Simulation summary

Task: estimate the RPBE result for CuNaO (I4/mmm, #139) (biaxially strained by -1.2% in the (001) plane).
Answer: energy relative to the unstrained cell 1.588 meV/atom and mean in-plane stress, positive in tension -1.329 GPa

Task: estimate the SevenNet-0 (machine-learned potential) result for cubic cadmium sulfide (F-43m, #216) ([001]–[110] shear strain: +1.5%).
Answer: energy relative to the unstrained cell 0.330 meV/atom and shear stress 0.278 GPa

Q: What does r²SCAN+SOC give for TaW3 (Ama2, #40) (remark: doubtful: it includes the strain energy of another functional's geometry)?
A: The formation energy is 0.1 eV/atom.

Q: What does PET-OMat-S (machine-learned potential) give for niobium arsenide (P-6m2, #187)?
A: The formation energy is -0.7 eV/atom.

Task: estimate the GGA-PBEsol result for CoFeLi2O4 (C2/m, #12).
Answer: lattice constant a 9.646 Å, lattice constant b 2.862 Å, lattice constant c 4.932 Å, density 4.767 g/cm³, mean distance to the nearest neighbour 1.958 Å and β of the conventional cell 99.67 °

Task: estimate the GGA-PBEsol result for BeSeTeZn (P3m1, #156) (+3% (0001) biaxial strain, out-of-plane dimension fixed).
Answer: electron effective mass 0.21 m_e

Task: estimate the r²SCAN result for a sheet of CoCl2.
Answer: calculated band gap 1.6 eV

Task: estimate the GGA-PBEsol result for AlNbW (P-6m2, #187) (remark: doubtful: the cell is unstable against strain in DFT).
Answer: elastic constant C11 345.0 GPa, elastic constant C12 167.5 GPa, elastic constant C13 58.50 GPa, elastic constant C33 413.9 GPa and elastic constant C44 -58.68 GPa

Q: What does GGA-PBEsol give for Pb3S2Se (I4/mmm) (-1% biaxial strain in the (001) plane) (remark: without LO-TO splitting)?
A: The highest zone-center phonon is 179 cm-1.

Q: What does r²SCAN give for Ga6AsSb5 (Cm) (+0.75% shear strain between [001] and [010])?
A: The energy relative to the unstrained cell is 0.129 meV/atom and the shear stress is 0.196 GPa.

Task: estimate the GGA-PBE result for Ir4Li8MgMn3 (P-42m, #111).
Answer: formation energy -0.1 eV/atom

Task: estimate the PET-OMAD-S (machine-learned potential) result for AlCl6Cs2Cu (P-3m1, #164).
Answer: elastic constant C11 26.38 GPa, elastic constant C12 11.31 GPa, elastic constant C13 5.11 GPa, elastic constant C33 46.44 GPa and elastic constant C44 -3.33 GPa

Task: estimate the PET-MAD-S 1.6 (machine-learned potential) result for C2HfZr (R-3m, #166) (+2% (0001) biaxial strain, out-of-plane dimension fixed) (remark: without LO-TO splitting).
Answer: highest zone-center phonon 638 cm-1

Q: What does GFN1-xTB (tight binding) give for C6GeSi5 (P3m1, #156) (lattice parameters set to SnSi5C6 values)?
A: The electron effective mass is 0.67 m_e.

Q: What does Tersoff (force field) give for silicon carbide (Imm2, #44) (-4.5% (001) biaxial strain, out-of-plane dimension fixed) (remark: doubtful: it relaxed to a cell whose proportions differ from the given one's by over 8%)?
A: The energy relative to the unstrained cell is 342.8 meV/atom and the mean in-plane stress, positive in tension is -130.5 GPa.

Q: What does LDA (VWN) give for NbS3TeW (P3m1, #156) (biaxially strained by +3% in the (0001) plane)?
A: The density of states within about 0.2 eV of the Fermi level is 0.751 states/eV per atom.

Task: estimate the MACE-MPA-0 (machine-learned potential) result for Cu4O3 (I41/amd, #141).
Answer: volume 12 Å³/atom
Experimentally, it has a volume of 12.09 Å³/atom (diffraction).

Task: estimate the PBE0 result for Al2In3NP4 (R3m, #160).
Answer: calculated band gap 0.8 eV

Task: estimate the r²SCAN result for Ta2Ti (Fd-3m, #227) (remark: doubtful; without LO-TO splitting).
Answer: highest zone-center phonon 245 cm-1

Task: estimate the GGA-PBEsol result for nickel indium sulfide (Fd-3m, #227).
Answer: density of states within about 0.4 eV of the Fermi level 0.659 states/eV per atom, spin polarisation near the Fermi level -27.13 % and largest spin moment on one atom 0.774 μB

Q: What does PBE+D3(BJ) give for Al2SSe (P-6m2, #187) (biaxially strained by +1.6% in the (0001) plane)?
A: The lattice constant a is 3.694 Å, the lattice constant c is 15.89 Å, the density is 2.917 g/cm³, the mean distance to the nearest neighbour is 2.398 Å, the shortest distance from Al to its first shell of neighbours is 2.354 Å and the longest distance from Al to its first shell of neighbours is 2.568 Å.

Q: What does PET-OMAD-S (machine-learned potential) give for P3V2W (P-62c, #190)?
A: The volume is 13 Å³/atom.

Q: What does CHGNet 0.3.0 (machine-learned potential) give for rhombohedral perovskite potassium niobate (biaxially strained by +2% in the (0001) plane)?
A: The energy relative to the unstrained cell is 6.301 meV/atom and the mean in-plane stress, positive in tension is 3.538 GPa.

Q: What does PET-MAD-S 1.6 (machine-learned potential) give for Al2AsSb (R3m, #160)?
A: The elastic constant C44 is 29.55 GPa.